Simulation summary

According to PBE, Cd2SSe (space group P3m1) has a unit-cell parameter a of 4.278 angstrom, a c of 6.987 angstrom, a mass density of 5.035 g/cc and a mean distance to the closest neighbouring atom of 2.593 angstrom.
At the PBE+U level, Ba4Zr3VO12 (space group P4/mmm) shows a unit-cell parameter a of 4.198 angstrom and a c of 16.55 angstrom.
Experimentally, GaP (P63mc) has a = 3.842, c = 6.335 Å (nanostructure, synchrotron X-ray diffraction). Experimentally, GaP (zincblende, F-43m) has a density of 4.13 g/cm³ (300 K). According to PBE, wurtzite GaP has a unit-cell parameter a of 3.880 angstrom, a c of 6.394 angstrom, a mass density of 4.012 g/cc and a mean distance to the closest neighbouring atom of 2.380 angstrom.
At the PBE level, an isolated sheet of PtSe2 shows a unit-cell parameter a of 3.745 angstrom, a mean distance to the closest neighbouring atom of 2.529 angstrom and a geometric thickness (center to center of the outermost atoms) of 2.622 angstrom.
At the PBE level, ScSi2NbO8 (space group I-4m2) ((001) biaxial strain, ε = +2.4%) shows a unit-cell parameter a of 6.707 angstrom, a c of 5.885 angstrom, a mass density of 4.039 g/cc, a mean distance to the closest neighbouring atom of 1.735 angstrom, a minimum first-shell distance around Nb of 2.117 angstrom and a largest Nb–ligand distance in the first coordination shell of 2.171 angstrom.
According to PBE, CdCsClI2 (space group Pmmm) has a unit-cell parameter a of 4.487 angstrom, a b of 5.273 angstrom, a c of 8.258 angstrom, a mass density of 4.543 g/cc, a mean distance to the closest neighbouring atom of 3.083 angstrom and a minimum first-shell distance around Cs of 4.023 angstrom.
According to r²SCAN, Zr2CSi (space group Pmmn) (under an applied pressure of 1.5 GPa) has a unit-cell parameter a of 3.319 angstrom, a b of 5.147 angstrom, a c of 7.547 angstrom, a mass density of 5.732 g/cc, a mean distance to the closest neighbouring atom of 2.377 angstrom and a minimum first-shell distance around C of 2.294 angstrom.
At the PBEsol level, Ti2Zr3Hf2N7 (space group C2/m) (under uniaxial strain of -2% in the [001] direction) shows a unit-cell parameter a of 10.51 angstrom, a b of 3.161 angstrom, a c of 9.247 angstrom, a mass density of 8.960 g/cc, a mean distance to the closest neighbouring atom of 2.156 angstrom and a minimum first-shell distance around Zr of 2.224 angstrom.
At the PBE+U level, Ni8GdCaB2 (space group P6/mmm) shows a unit-cell parameter a of 5.013 angstrom and a c of 6.923 angstrom.
According to PBE+D3(BJ), Mo3WS6Se2 (space group P3m1) has a unit-cell parameter a of 3.179 angstrom, a c of 24.49 angstrom, a mass density of 6.366 g/cc, a mean distance to the closest neighbouring atom of 2.423 angstrom, a minimum first-shell distance around S of 2.398 angstrom and a largest S–ligand distance in the first coordination shell of 2.413 angstrom.
In experiments on H2PbFe2As2O10 (C2/m), a = 9.066, b = 6.286, c = 7.564 Å (X-ray structure refinement, on the paper's own axes). In experiments on unstrained H2PbFe2As2O10 (carminite, Cccm), the density is 5.22 g/cm³ (natural mineral, minor P and S). At the PBE level, mawbyite (H2PbFe2As2O10) ((100) biaxial strain, ε = -3%) shows a unit-cell parameter a of 9.491 angstrom, a b of 6.068 angstrom, a c of 7.496 angstrom, a mass density of 5.308 g/cc, a mean distance to the closest neighbouring atom of 1.612 angstrom and a minimum first-shell distance around As of 1.688 angstrom.
At the r²SCAN level, Sn2CuAu (space group Pnnm) (under uniaxial strain of +2% in the [010] direction) shows a unit-cell parameter a of 5.254 angstrom, a b of 7.435 angstrom, a c of 4.296 angstrom, a mass density of 9.855 g/cc, a mean distance to the closest neighbouring atom of 2.685 angstrom and a minimum first-shell distance around Cu of 2.627 angstrom.
According to PBEsol, CdFeNa2As2 (space group P-4m2) (magnetic ordering: ferromagnetic) has a unit-cell parameter a of 4.148 angstrom, a c of 7.209 angstrom, a mass density of 4.875 g/cc and a mean distance to the closest neighbouring atom of 2.768 angstrom.
At the r²SCAN level, Zn5Se4Te (space group I-4m2) shows a unit-cell parameter a of 4.078 angstrom, a c of 28.67 angstrom, a mass density of 5.366 g/cc, a mean distance to the closest neighbouring atom of 2.480 angstrom, a minimum first-shell distance around Zn of 2.464 angstrom and a largest Zn–ligand distance in the first coordination shell of 2.600 angstrom.
As measured, unstrained Re (P63/mmc) has a density of 21.02 g/cm³ (given as specific gravity). As measured, unstrained Re (hcp, P63/mmc) has a = 2.761, c = 4.458 Å (X-ray diffraction). At the PBE level, hcp Re ((11-20) biaxial strain, ε = +3%) shows a unit-cell parameter a of 2.823 angstrom, a c of 4.616 angstrom, a mass density of 19.93 g/cc, a mean distance to the closest neighbouring atom of 2.715 angstrom, a minimum first-shell distance around Re of 2.715 angstrom and a largest Re–ligand distance in the first coordination shell of 2.827 angstrom.
According to PBEsol, NbTaN2 (space group P-6m2) (under an applied pressure of 12 GPa) has a unit-cell parameter a of 2.921 angstrom, a c of 5.476 angstrom, a mass density of 12.38 g/cc, a mean distance to the closest neighbouring atom of 2.171 angstrom, a minimum first-shell distance around N of 2.169 angstrom and a largest N–ligand distance in the first coordination shell of 2.175 angstrom.
At the r²SCAN level, TaWN2 (space group P3m1) (+2% uniaxial strain along [0001]) shows a unit-cell parameter a of 3.024 angstrom, a c of 6.296 angstrom, a mass density of 13.08 g/cc, a mean distance to the closest neighbouring atom of 1.985 angstrom, a minimum first-shell distance around Ta of 1.993 angstrom and a largest Ta–ligand distance in the first coordination shell of 2.087 angstrom.
At the PBE level, GeZrO4 (space group P-4m2) shows a unit-cell parameter a of 3.468 angstrom, a c of 5.502 angstrom, a mass density of 5.719 g/cc, a mean distance to the closest neighbouring atom of 1.963 angstrom and a minimum distance from Zr to any other atom of 1.992 angstrom.
At the LDA level, HfZrSi2O8 (space group I-4m2) shows a unit-cell parameter a of 6.542 angstrom, a c of 5.929 angstrom, a mass density of 5.941 g/cc, a mean distance to the closest neighbouring atom of 1.699 angstrom, a minimum first-shell distance around Zr of 2.105 angstrom and a largest Zr–ligand distance in the first coordination shell of 2.249 angstrom.
At the PBEsol level, GeSi3O8 (space group P2/m) (-2.4% uniaxial strain along [100]) shows a unit-cell parameter a of 4.145 angstrom, a b of 2.743 angstrom, a c of 8.610 angstrom, a mass density of 4.833 g/cc, a mean distance to the closest neighbouring atom of 1.790 angstrom and a minimum first-shell distance around Ge of 1.843 angstrom.
When Co2MnGa (Fm-3m) is measured, a = 5.77 Å (L21, 298 K). At the PBEsol level, Heusler Co2MnGa (space group Fm-3m) shows a unit-cell parameter a of 5.633 angstrom, a mass density of 9.013 g/cc and a mean distance to the closest neighbouring atom of 2.439 angstrom.
According to rev-vdW-DF2, Ge2SbGaTe5 (space group P3m1) ((0001) biaxial strain, ε = +2%) has a unit-cell parameter a of 4.278 angstrom, a c of 16.37 angstrom, a mass density of 6.239 g/cc, a mean distance to the closest neighbouring atom of 2.949 angstrom, a minimum first-shell distance around Sb of 3.018 angstrom and a largest Sb–ligand distance in the first coordination shell of 3.206 angstrom.
At the PBEsol level, Sc2Ca2CAs2 (space group P-6m2) (under uniaxial strain of +2.4% in the [0001] direction) shows a unit-cell parameter a of 3.938 angstrom, a c of 11.95 angstrom, a mass density of 3.433 g/cc, a mean distance to the closest neighbouring atom of 2.585 angstrom, a minimum first-shell distance around C of 2.274 angstrom and a largest C–ligand distance in the first coordination shell of 2.591 angstrom.
At the r²SCAN level, YIn3Sc4N8 (space group Pm) shows a unit-cell parameter a of 5.673 angstrom, a b of 3.279 angstrom, a c of 10.77 angstrom, a mass density of 6.103 g/cc, a mean distance to the closest neighbouring atom of 2.279 angstrom and an angle β between the conventional lattice vectors a and c of 99.99 degrees.
According to PBE, Fe18Mn4MoB6 (space group F-43m) has a unit-cell parameter a of 10.53 angstrom.
According to PBE+U, CoMn3Li4O8 (space group P2) has a unit-cell parameter a of 5.291 angstrom, a b of 5.695 angstrom, a c of 5.308 angstrom and an angle β between the conventional lattice vectors a and c of 113.7 degrees.
According to PBEsol, ZrSiC2 (space group P3m1) has a unit-cell parameter a of 3.314 angstrom, a c of 11.04 angstrom, a mass density of 4.532 g/cc, a mean distance to the closest neighbouring atom of 1.978 angstrom, a minimum first-shell distance around Zr of 2.098 angstrom and a largest Zr–ligand distance in the first coordination shell of 2.250 angstrom.
At the PBEsol level, In5PAs4 (space group I-4) ((001) biaxial strain, ε = -2%) shows a unit-cell parameter a of 9.365 angstrom, a c of 6.179 angstrom, a mass density of 5.544 g/cc, a mean distance to the closest neighbouring atom of 2.579 angstrom, a minimum first-shell distance around As of 2.616 angstrom and a largest As–ligand distance in the first coordination shell of 2.621 angstrom.
At the PBE level, Bi2AlGaO6 (space group R-3) (at 15 GPa) shows a unit-cell parameter a of 5.383 angstrom, a c of 12.83 angstrom, a mass density of 9.452 g/cc, a mean distance to the closest neighbouring atom of 1.980 angstrom and an average distance from the Bi site to its 3 nearest neighbors of 2.350 angstrom.
At the PBE level, PtCoGeSi (space group Pm) ((001) biaxial strain, ε = -1.5%) shows a unit-cell parameter a of 5.286 angstrom, a b of 3.476 angstrom, a c of 6.154 angstrom, a mass density of 10.42 g/cc, a mean distance to the closest neighbouring atom of 2.375 angstrom and a minimum first-shell distance around Ge of 2.375 angstrom.
At the r²SCAN level, TiZr2Pb3O9 (space group Amm2) ((100) biaxial strain, ε = -1.5%) shows a unit-cell parameter a of 4.108 angstrom, a b of 17.16 angstrom, a c of 5.832 angstrom, a mass density of 8.046 g/cc, a mean distance to the closest neighbouring atom of 2.062 angstrom and a minimum first-shell distance around Pb of 2.377 angstrom.
At the PBE level, NiCo2Fe3 (space group P4/mmm) shows a unit-cell parameter a of 2.866 angstrom, a c of 8.406 angstrom, a mass density of 8.276 g/cc, a mean distance to the closest neighbouring atom of 2.457 angstrom, a minimum first-shell distance around Co of 2.451 angstrom and a largest Co–ligand distance in the first coordination shell of 2.866 angstrom.